First-principles data

formula & space group & functional & result & observed \\
\hline
orthorhombic Bi₂ZnB₂O₇ (bismuth zinc oxyborate) & Pba2 & PBE0 & B0 96 GPa & - \\
Nd10OSe14 & I41/acd & BEEF-vdW & volume 26.3 Å^3/atom & volume 25.10 Å³/atom (293 K, diffraction) \\
delafossite copper indium oxide & - & B3LYP & volume 14.2 Å^3/atom & volume 13.60 Å³/atom (diffraction) \\
orthorhombic potassium vanadium oxide (KV₄O₁₀) & Cmcm & PBE+D3 & volume 13.3 Å^3/atom & volume 13.26 Å³/atom (diffraction) \\
chalcopyrite-type zinc tin phosphide & - & MS2 & volume 22.7 Å^3/atom & - \\
GdCd4O(BO3)3 & Cm & B3LYP & formation enthalpy -2.22 eV/atom & - \\
α-MoSi2 & I4/mmm & PBEsol & G_iso 190 GPa; isotropic Young's modulus 444 GPa; ν_iso 0.165; single-crystal elastic constant C11 416 GPa; single-crystal elastic constant C12 123 GPa; single-crystal elastic constant C13 96.6 GPa & shear modulus 166.5 GPa (tetragonal, sample density 6.041 g/cm3, about 97% dense), Young's modulus 407 GPa (ceramic, 5% porosity), Poisson's ratio 0.17 (ceramic), C11 417 GPa, C12 115 GPa (C11b, single crystal, 0 K values), C13 83.8 GPa \\
Fe3Al & Fm-3m & BEEF-vdW & net magnetization 1.60 μB/atom & saturation moment per atom 1.3 μB \\